DFT results

Ge2BiSbTe5 (No. 8), (010) surface plane, 12.1 Å thick by WC (remark: doubtful: it includes the strain energy of another functional's geometry) -> specific surface energy 0.3 J/m²
Sr2Sc2CAs2 (No. 187), neutral V_Sc (6-fold site), supercell size: 28 atoms by DFT-PBEsol -> average outward relaxation of the first-neighbor shell around the defect -0.015 angstrom, largest displacement of a host atom 0.295 angstrom
TaNbP2 (Imm2), (100) surface, 10.0 Å film by DFT-PBE -> mean NN distance 2.482 angstrom, slab thickness d between the centres of the outermost atoms 8.464 angstrom, shortest nearest-neighbor distance 2.395 angstrom
zinc blende indium monoantimonide (No. 216), (110) surface plane, 14.1 Å thick by HSEsol -> VBM depth below vacuum 5.0 eV; vs experiment: ionisation energy 4.77 eV (single crystal, (110) face, 300 K, p-type, 5e14 cm-3, photoelectric emission)
GeSiO4 (P21212), Ga substituting for Ge, 1 in 4 by MACE-MPA-0 (machine-learned potential) -> substitution energy E_sub 0.5 eV
β-Ga2O3 (C2/m), (100) surface, 18.2 Å film by MACE-MPA-0 (machine-learned potential) -> specific surface energy 0.4 J/m²
lead tin telluride (PbSnTe2) (No. 123), (110) surface plane, 6.4 Å thick by DFT-PBEsol -> theoretical VBM–CBM gap 0.7 eV
W3GeSi5 (No. 42), neutral V_Si (next to 1 Ge, 4 Si and 5 W), pure-element reservoirs, 27-atom supercell by DFT-PBE (remark: doubtful: it includes the strain energy of another functional's geometry) -> ΔEf 2.4 eV
CdZnNbVO7 (P1) by PET-OMat-S (machine-learned potential) -> cell volume per atom 15 Å3/atom
MgInAlO4 (R3m) by HSE06@PBE -> theoretical largest energy gap near the Fermi level 4.267 eV, theoretical gap between the highest occupied and lowest unoccupied levels 4.267 eV
Mg3Cd2BeZn2S8 (No. 35) by DFT-PBEsol -> conduction-band effective mass 0.21 m_e
lanthanum bismuth antimonide (La4BiSb) (No. 107), (100) surface plane, 7.0 Å thick by DFT-PBE -> specific surface energy 0.8 J/m²
AlSi2TaO8 (No. 119) by DFT (LDA) -> relative permittivity εr (electronic contribution, averaged over directions) 4.118, direction-averaged n(0) 2.029, birefringence n∥ − n⊥ relative to the optic axis 0.078
Mg2CdZnTe4 (P3m1), neutral Li interstitial, 32-atom cell by DFT-PBEsol -> theoretical largest energy gap near the Fermi level 0.918 eV, theoretical gap between the highest occupied and lowest unoccupied levels 0.000 eV
zinc silicon nitride (No. 156), (11-20) surface plane, 7.7 Å thick by r²SCAN+D3(BJ) -> theoretical VBM–CBM gap 1.4 eV
TiNbO4 (Cmmm), (010) surface, 6.8 Å film by DFT-r2SCAN -> D(E) averaged from about 0.2 eV below to about 0.2 eV above EF 0.690 states/eV per atom
SnSi7C8 (No. 6), neutral V_Si (site 1 of 7), supercell size: 32 atoms by DFT-PBE -> theoretical largest energy gap near the Fermi level 1.035 eV, theoretical gap between the highest occupied and lowest unoccupied levels 0.153 eV
titanium molybdenum aluminum carbide (TiMo3Al2C2) (No. 156), N_C (next to 3 Mo and 3 Ti), on 1 of 8 sublattice sites by DFT-PBEsol -> cell length a 3.001 angstrom, c-axis length 13.40 angstrom, average nearest-neighbor distance at the 6-coordinate dopant site 2.083 angstrom, lattice volume change on a per-atom basis -0.308 %
Ti4MoN5 (C2/m), neutral Ti vacancy (site 2 of 2), 30-atom cell, from the pure elements by r²SCAN+rVV10 (remark: doubtful: it includes the strain energy of another functional's geometry) -> ΔEf 2.8 eV
Ga3AlAs2P2 (No. 8) by SevenNet-l3i5+D3(BJ) (machine-learned potential) -> cell volume per atom 21 Å3/atom
HfZrGeSiO8 (No. 6) by vdW-DF2 -> formation enthalpy -2.8 eV atom⁻¹
indium gallium arsenide (In3GaAs4) (No. 38), neutral V_As (next to 1 Ga and 3 In), supercell size: 32 atoms by DFT-PBEsol -> average outward relaxation of the first-neighbor shell around the defect -0.174 angstrom, largest displacement of a host atom 0.798 angstrom
Hf2ZrNbN4 (Cmmm) by DFT-r2SCAN -> D(E) averaged from about 0.4 eV below to about 0.4 eV above EF 0.341 states/eV per atom
MgAg2 intermetallic (No. 71), (001) surface plane, 8.8 Å thick by DFT-PBE (remark: doubtful: it includes the strain energy of another functional's geometry) -> specific surface energy 1.0 J/m²
dipotassium nickel tetrafluoride (No. 139), Mg_Ni, on 1 of 4 sublattice sites by AM05 -> cell spin magnetic moment 2 μ_B, highest spin moment of any atom 1.581 μ_B
NaLiTaNbO6 (No. 146), neutral V_Nb, pure-element reservoirs, 40-atom supercell by MACE-MPA-0 (machine-learned potential) -> ΔEf 14.6 eV
barium magnesium phosphide (BaMg2P2) (No. 164), (11-20) surface plane, 8.8 Å thick by PET-OMAD-S (machine-learned potential) -> specific surface energy 0.8 J/m²
SbVS4 (No. 187) by DFT (LDA) -> D(E) averaged from about 0.4 eV below to about 0.4 eV above EF 0.563 states/eV per atom, degree of spin polarisation around EF -14.25 %, highest spin moment of any atom 0.622 μ_B
magnesium zinc cadmium oxide (Mg6ZnCd3O10) (No. 6) by DFT-PBE -> average distance between Zn and its 6 nearest neighbours 2.225 angstrom, average distance between Cd and its 6 nearest neighbours 2.339 angstrom
TiAl2 intermetallic (No. 63) by DFT-PBEsol -> cell volume per atom 16 Å3/atom; vs experiment: TiAl2 (Cmmm): volume 16.09 Å³/atom (diffraction)
AlB2-type ScB2 (P6/mmm), (10-11) surface, 10.7 Å film by DFT (LDA) -> vacuum work function 4.0 eV; vs experiment: ScB2 (P6/mmm): work function 2.9 eV (Richardson constant 4.6 A/cm2K2)
aluminium (No. 225), (110) surface plane, 5.7 Å thick by DFT-PBEsol -> vacuum work function 4.2 eV; vs experiment: work function 4.28 eV (fcc, (110) face)